First-principles data

ZrSe₂ (No. 14), (100) facet, 19.2 Å thick film by LDA -> IP 5.7 eV [experiment: ZrSe2 (P-3m1): ionisation energy 6.12 eV (single crystal, (001) face, photoemission)]